| compound | space group | theory | result | expt. |
|---|---|---|---|---|
| magnesium hafnium tin carbide (MgHf₄SnC₂) | P-6m2, hexagonal | r2SCAN | density of states at the Fermi energy 0.30 per eV per atom | - |
| C14H19NO5 | P1 | r2SCAN+rVV10 | energy separation ΔE to the next valence band 0.12 eV | - |
| sodium dysprosium palladium oxide (NaDyPd₆O₈) | Pm-3, cubic | r2SCAN | Dy 5d PDOS per atom integrated over occupied states 1.3; mean energy of the filled dysprosium 5d states measured from the Fermi level -4.93 eV; Pd 4d PDOS per atom integrated over occupied states 8.6; mean energy of the filled palladium 4d states measured from the Fermi level -3.10 eV; O 2p PDOS per atom integrated over occupied states 4.9; mean energy of the filled oxygen 2p states measured from the Fermi level -4.95 eV | - |
| cerium protactinium oxide (Ce₂Pa₂O₇) | Fd-3m, cubic | r2SCAN | Pa 5f PDOS per atom integrated over occupied states 1.6; Pa 5f-band center vs. VBM (occupied states) -3.53 eV; O 2p PDOS per atom integrated over occupied states 4.6; O 2p-band center vs. VBM (occupied states) -5.32 eV | - |
| intermetallic Ru₅PtGa₆ | Immm, orthorhombic | r2SCAN | formation enthalpy -0.42 eV/atom | - |
| intermetallic FePdAl₂ | P4/mmm, tetragonal | r2SCAN | lightness (L*) 77; a* -3; colour coordinate b* 2; C* 4 | - |
| V₂(PO₄)₃ | P-1, triclinic | r2SCAN+U | volume 12.6 A^3/atom | V2(PO4)3 (P21/c): volume = 12.20 Å³/atom (diffraction) |
| platinum boride (Pt₂B) | Pnnm, orthorhombic | r2SCAN | mean atoms-in-molecules (AIM) basin volume for Pt 16.8 Å^3; mean atoms-in-molecules (AIM) basin volume for B 5.8 Å^3 | - |